DFT results

Within N12-SX, BeZn4S3Te2 (R3m, no. 160) is found to have a computed VBM–CBM gap of 1.50 eV.
Within r2SCAN+SOC, Ba3Cd3SbAs2H3 (R3, no. 146) is found to have a computed VBM–CBM gap of 1.27 eV.
Within r2SCAN meta-GGA, Ga4As3P (Amm2) is found to have a computed VBM–CBM gap of 0.93 eV. In experiments on Ga4As3P (alloy, F-43m), the band gap is 1.72 eV (film, photoluminescence).
Within HSE06 hybrid DFT, the magnesium zinc oxide MgZnO2 (I41/amd, no. 141) (at 2.5 GPa) is found to have a computed VBM–CBM gap of 3.79 eV. Experiment gives Mg0.5Zn0.5O (alloy) a band gap of 4.5 eV (film).
Pt5Ag (P4/mmm) was studied in LDA+SOC, where its computed VBM–CBM gap equals 0.00 eV.
the magnesium cadmium mercury selenide Mg2Cd2HgSe5 (Imm2, no. 44) was studied in TASK, where its computed VBM–CBM gap equals 2.35 eV.
Within HSE06 hybrid DFT, τ-MnAl (-1.6% biaxial strain in the (110) plane) is found to have a computed VBM–CBM gap of 0.00 eV.
Within r2SCAN meta-GGA, CdTiSeO6 (P312, no. 149) (on the lattice of CdTiTeO6) is found to have a computed VBM–CBM gap of 1.61 eV.
4H-SiC (P63mc, no. 186) was studied in WC, where its computed VBM–CBM gap equals 2.15 eV. In experiments on it, the band gap is 3.2 eV (4H, indirect).
BaNiZnF6 (P312) was studied in PBEsol+U, where its computed VBM–CBM gap equals 4.64 eV.
the cadmium mercury selenide Cd2Hg3Se5 (R3m, no. 160) was studied in HISS, where its computed VBM–CBM gap equals 0.70 eV.
trigonal AgC2N3 (P3121) was studied in PBEsol+D3, where its computed VBM–CBM gap equals 3.28 eV.